Calculated properties

* trigonal ScZrPt2 (P-3m1): PBEsol formation enthalpy -1.07 eV per atom
* trigonal YAl2Ge2 (P-3m1): r2SCAN magnetic moment 0.00 Bohr magnetons per atom
* orthorhombic Cu2ZrSeS2 (Pmma): HSE06 volume per atom 19.2 Å3/atom
* Tl2PbP4O12 (I-4): HSE06 calculated bandgap energy 5.36 eV
* cubic ReBe4Si (F-43m): r2SCAN calculated bandgap energy 0.00 eV
* hexagonal AgTiO(BO3) (P-6): r2SCAN calculated minimum direct band gap 2.86 eV
* alpha-AlPO4: r2SCAN volume per atom 12.9 Å3/atom; vs measured: volume 12.86 Å³/atom (diffraction)
* orthorhombic HfMnB4 (Cmmm): PBE volume per atom 8.8 Å3/atom